Computed values

Q: What does PBEsol give for Cs2PbCl6 (space group P-3m1)?
A: The mean atomic volume is 31 Å^3/atom.
In the lab, Cs2PbCl6 (Fm-3m) shows a volume of 31.57 Å³/atom (diffraction).